crystal	space group	case	functional	result	expt.
Na2CoO2	C2/c	-	PBE+U	cell parameter a 12.40 angstrom; unit-cell edge length b 11.93 angstrom; lattice constant c 6.050 angstrom; lattice parameter β (conventional cell) 118.5 degrees	-
CdMnSeTe	Cm	-0.5% biaxial strain in the (001) plane	GGA-PBEsol	cell parameter a 18.74 angstrom; unit-cell edge length b 4.354 angstrom; lattice constant c 8.722 angstrom; mass per unit volume 5.362 g/cc; mean NN distance 2.596 angstrom; shortest Te–X distance (X in the first shell) 2.671 angstrom	-
cubic double perovskite Ba2YNbO6	-	-	GGA-PBE	cell parameter a 8.504 angstrom; mass per unit volume 5.967 g/cc; mean NN distance 2.231 angstrom; shortest Y–X distance (X in the first shell) 2.245 angstrom; longest Y–X distance (X = first-shell neighbor) 2.245 angstrom	a = 8.432 Å (diffraction), density 6.11 g/cm³
Sr2TiSnO6	Pmm2	at 7.5 GPa	GGA-PBEsol	cell parameter a 3.930 angstrom; unit-cell edge length b 7.825 angstrom; lattice constant c 3.937 angstrom; mass per unit volume 6.005 g/cc; mean NN distance 2.081 angstrom; shortest Sn–X distance (X in the first shell) 1.965 angstrom	-
FePtPdNi	Pmm2	-	GGA-PBE	cell parameter a 3.757 angstrom; unit-cell edge length b 3.810 angstrom; lattice constant c 11.44 angstrom; mass per unit volume 12.66 g/cc; mean NN distance 2.637 angstrom; shortest Ni–X distance (X in the first shell) 2.572 angstrom	-
CdSn3O4	P4mm	-	rev-vdW-DF2	cell parameter a 3.920 angstrom; lattice constant c 9.392 angstrom; mass per unit volume 6.128 g/cc; mean NN distance 2.230 angstrom	-
Cd4S3Te	P3m1	-3.6% biaxial strain in the (0001) plane	GGA-PBEsol	cell parameter a 4.083 angstrom; lattice constant c 14.34 angstrom; mass per unit volume 5.403 g/cc; mean NN distance 2.535 angstrom; shortest Cd–X distance (X in the first shell) 2.487 angstrom; longest Cd–X distance (X = first-shell neighbor) 2.784 angstrom	-
Al4C2Si	R3m	-	GGA-PBE	cell parameter a 3.205 angstrom; lattice constant c 33.66 angstrom; mass per unit volume 2.662 g/cc; mean NN distance 2.146 angstrom	-
CdMnGeO4	Imma	-	GGA-PBEsol	cell parameter a 6.020 angstrom; unit-cell edge length b 6.151 angstrom; lattice constant c 9.016 angstrom; mass per unit volume 6.048 g/cc; mean NN distance 1.978 angstrom; shortest O–X distance (X in the first shell) 1.870 angstrom	-
W3Mo2Si10	Fmmm	+3% uniaxial strain along [100]	GGA-PBEsol	cell parameter a 4.661 angstrom; unit-cell edge length b 7.787 angstrom; lattice constant c 22.55 angstrom; mass per unit volume 8.311 g/cc; mean NN distance 2.578 angstrom; shortest Mo–X distance (X in the first shell) 2.587 angstrom	-
WMoO6	-	two-dimensional (2D) nanosheet	GGA-PBEsol	cell parameter a 3.714 angstrom; unit-cell edge length b 3.806 angstrom; mean NN distance 1.780 angstrom; distance between the outermost atomic planes 6.322 angstrom	-
CdHgSSe	R3m	-	GGA-PBEsol	cell parameter a 4.234 angstrom; lattice constant c 20.75 angstrom; mass per unit volume 6.554 g/cc; mean NN distance 2.570 angstrom; shortest Hg–X distance (X in the first shell) 2.544 angstrom; longest Hg–X distance (X = first-shell neighbor) 2.635 angstrom	-
Cd2SeTe	P3m1	at 4 GPa	DFT-LDA	cell parameter a 4.295 angstrom; lattice constant c 7.062 angstrom; mass per unit volume 6.349 g/cc; mean NN distance 2.597 angstrom; shortest Te–X distance (X in the first shell) 2.691 angstrom; longest Te–X distance (X = first-shell neighbor) 2.721 angstrom	-
rock-salt CsF	Fm-3m	-	GGA-PBEsol	cell parameter a 5.957 angstrom; mass per unit volume 4.772 g/cc; mean NN distance 2.979 angstrom; shortest F–X distance (X in the first shell) 2.979 angstrom; longest F–X distance (X = first-shell neighbor) 2.979 angstrom	a = 6.01 Å (rock-salt, 298 K), density 4.64 g/cm³ (single crystal)
LaPt5	P6/mmm	-3% biaxial strain in the (0001) plane	GGA-PBEsol	cell parameter a 5.221 angstrom; lattice constant c 4.472 angstrom; mass per unit volume 17.53 g/cc; mean NN distance 2.707 angstrom; shortest Pt–X distance (X in the first shell) 2.611 angstrom; longest Pt–X distance (X = first-shell neighbor) 2.697 angstrom	unstrained LaPt5 (P6/mmm): a = 5.39, c = 4.38 Å (quoted from Pearson's handbooks)
WMoS4	R3m	-1.5% uniaxial strain along [1-100]	PBE+D3(BJ)	cell parameter a 3.122 angstrom; lattice constant c 36.18 angstrom; mass per unit volume 6.596 g/cc; mean NN distance 2.391 angstrom; shortest Mo–X distance (X in the first shell) 2.387 angstrom; longest Mo–X distance (X = first-shell neighbor) 2.400 angstrom	-
Ti2TaMoSe8	Pmm2	+2.4% biaxial strain in the (010) plane	rev-vdW-DF2	cell parameter a 3.508 angstrom; unit-cell edge length b 12.55 angstrom; lattice constant c 6.086 angstrom; mass per unit volume 6.223 g/cc; mean NN distance 2.587 angstrom; shortest Se–X distance (X in the first shell) 2.584 angstrom	-
PbGeMo2Te6	R3	+1% biaxial strain in the (0001) plane	rev-vdW-DF2	cell parameter a 7.317 angstrom; lattice constant c 19.41 angstrom; mass per unit volume 6.851 g/cc; mean NN distance 2.777 angstrom; shortest Pb–X distance (X in the first shell) 3.111 angstrom; longest Pb–X distance (X = first-shell neighbor) 3.661 angstrom	-
Al6PAs3Sb2	P3m1	at 4 GPa	GGA-PBE	cell parameter a 4.049 angstrom; lattice constant c 20.07 angstrom; mass per unit volume 3.852 g/cc; mean NN distance 2.452 angstrom; shortest Al–X distance (X in the first shell) 2.354 angstrom; longest Al–X distance (X = first-shell neighbor) 2.636 angstrom	-
NbW3S8	Pmm2	-1% biaxial strain in the (010) plane	PBE+D3(BJ)	cell parameter a 3.157 angstrom; unit-cell edge length b 12.01 angstrom; lattice constant c 5.477 angstrom; mass per unit volume 7.202 g/cc; mean NN distance 2.407 angstrom; shortest S–X distance (X in the first shell) 2.400 angstrom	-
TiPt2NiSi4	Pm	-1% biaxial strain in the (010) plane	GGA-PBEsol	cell parameter a 5.410 angstrom; unit-cell edge length b 3.527 angstrom; lattice constant c 5.980 angstrom; mass per unit volume 8.863 g/cc; mean NN distance 2.393 angstrom; shortest Ni–X distance (X in the first shell) 2.341 angstrom	-
BiNbO4	Cmmm	at 8 GPa	GGA-PBEsol	cell parameter a 7.077 angstrom; unit-cell edge length b 7.112 angstrom; lattice constant c 3.182 angstrom; mass per unit volume 7.588 g/cc; mean NN distance 2.010 angstrom; shortest O–X distance (X in the first shell) 1.911 angstrom	BiNbO4 (phase not stated) at ambient pressure: density 7.297 g/cm³ (from XRD lattice parameters)
InGa2AlO6	R3	-1.2% biaxial strain in the (0001) plane	GGA-PBEsol	cell parameter a 5.017 angstrom; lattice constant c 13.77 angstrom; mass per unit volume 6.261 g/cc; mean NN distance 1.924 angstrom; shortest O–X distance (X in the first shell) 1.901 angstrom; longest O–X distance (X = first-shell neighbor) 2.254 angstrom	-
HfZr3N4	R-3m	-1.5% uniaxial strain along [0001]	GGA-PBEsol	cell parameter a 3.220 angstrom; lattice constant c 31.05 angstrom; mass per unit volume 9.080 g/cc; mean NN distance 2.255 angstrom; shortest Hf–X distance (X in the first shell) 2.235 angstrom; longest Hf–X distance (X = first-shell neighbor) 2.235 angstrom	-